DFT results

In the lab, Mg3Sb2 (P-3m1) shows a band gap of 0.82 eV (0 K).
Q: What does AM05 give for Mg<sub>3</sub>Sb<sub>2</sub> in P-3m1?
A: The theoretical electronic band gap is 0.1 eV.

In experiments on BiTeI (P3m1), the band gap is 0.38 eV (trigonal layered ambient-pressure phase).
Q: What does evGW0 give for BiTeI in P3m1 (r2SCAN+rVV10 optimized structure)?
A: The theoretical electronic band gap is 1.9 eV.

Task: estimate the HSEsol result for WK<sub>2</sub>O<sub>4</sub> in C2/m.
Answer: theoretical electronic band gap 6.2 eV

Q: What does r2SCAN+D4 give for tetragonal VEuO<sub>4</sub> in I4<sub>1</sub>/amd?
A: The theoretical electronic band gap is 0.5 eV.

Task: estimate the QSGW result for cubic PbCsCl<sub>3</sub> in Pm-3m (r2SCAN+rVV10 optimized structure).
Answer: theoretical electronic band gap 4.6 eV

Measurements on CeRu4P12 (Im-3) find a band gap of 0.08 eV (filled skutterudite, NMR).
Task: estimate the HSE06 result for CeRu4P12 in Im-3.
Answer: theoretical electronic band gap 0.3 eV

Experimentally, CdGeAs2 (I-42d) has a band gap of 0.57 eV.
Task: estimate the r2SCAN0 result for chalcopyrite CdGeAs<sub>2</sub>.
Answer: theoretical electronic band gap 1.4 eV

Task: estimate the r2SCAN+rVV10 result for K2Mo2O7 in P-1.
Answer: theoretical electronic band gap 3.7 eV

Q: What does G₀W₀@HSE06 give for Bi<sub>2</sub>Mg<sub>2</sub>Ca in P-3m1 (r2SCAN+rVV10 optimized structure)?
A: The theoretical electronic band gap is 1.5 eV.

Task: estimate the vdW-DF3-opt2 result for CuLa<sub>3</sub>O<sub>2</sub>S<sub>3</sub> in Pnma.
Answer: theoretical electronic band gap 1.0 eV

Measurements on ZnYCsSe3 (Cmcm) find a band gap of 2.41 eV ((010) face, optical).
Q: What does CAM-B3LYP give for ZnYCsSe<sub>3</sub> in Cmcm (r2SCAN+rVV10 optimized structure)?
A: The theoretical electronic band gap is 5.8 eV.

Task: estimate the HSE06 result for rock-salt BaTe in Fm-3m (r2SCAN+rVV10 optimized structure).
Answer: theoretical electronic band gap 2.3 eV